Calculated properties

At the PBEsol+DMFT level, Ca2MnZnO2SeS (space group P3m1, trigonal) shows a calculated VBM–CBM gap of 2.30 eV.
According to AM05, Cd4Zn2S3Te3 (space group Cm) (+1% biaxial strain in the (001) plane, other dimensions held) has a calculated VBM–CBM gap of 0.23 eV.
Experiment gives unstrained AgAlS2 (I-42d) a band gap of 3.13 eV (single crystal, room-temperature gap). According to B1WC, chalcopyrite silver aluminum disulfide (space group I-42d, tetragonal) (+2% biaxial strain parallel to (100)) has a calculated VBM–CBM gap of 2.95 eV.
According to HSE06, Ca6In2O (space group Fm-3m, cubic) (under biaxial strain of +2% in the (110) plane, other dimensions fixed) has a calculated VBM–CBM gap of 0.00 eV.
At the rVV10 level, Ge2H4O2SSe (space group Pc, monoclinic) (pressurized to 3 GPa) shows a calculated VBM–CBM gap of 1.86 eV.
Experiment gives unstrained Cu2ZnSiTe4 (tetragonal, I-42m) a band gap of 1.47 eV. According to HSE06, stannite-type Cu2ZnSiTe4 (+3% axial strain in the [110] direction) has a calculated VBM–CBM gap of 0.88 eV.
In experiments on ZrSi2 (Cmcm) at ambient pressure, the band gap is 0 eV (metallic, no gap). At the HSE06 level, ZrSi2 (space group Cmcm) (at 20 GPa) shows a calculated VBM–CBM gap of 0.00 eV.
At the HSE06 level, Ti2Nb3Ru5 (space group P4/mmm, tetragonal) (+3% [001]/[110] shear strain) shows a calculated VBM–CBM gap of 0.00 eV.
According to r2SCAN0, InSeCl7 (space group P1, triclinic) (pressurized to 2 GPa) has a calculated VBM–CBM gap of 5.12 eV.
At the HSE12 level, LiZrCoPb (space group P4222, tetragonal) shows a calculated VBM–CBM gap of 0.00 eV.
At the AM05 level, Fe2TeS6 (space group P42/mnm, tetragonal) (pressurized to 5 GPa) shows a calculated VBM–CBM gap of 0.00 eV.
According to HSEsol, MgCu2TiSe4 (space group I-4, tetragonal) (at the lattice parameters of MgCu2TiS4) has a calculated VBM–CBM gap of 1.85 eV.
At the HSE06 level, Pb2CdSnTe4 (space group R3m) shows a calculated VBM–CBM gap of 0.57 eV.
According to HSE06, β-cesium lead tribromide has a calculated VBM–CBM gap of 2.52 eV.
At the r2SCAN level, Y2NiPdGe (space group Imm2, orthorhombic) shows a calculated VBM–CBM gap of 0.00 eV.
According to HSE06, Sr8RuRhO12 (space group R-3, rhombohedral) has a calculated VBM–CBM gap of 1.69 eV.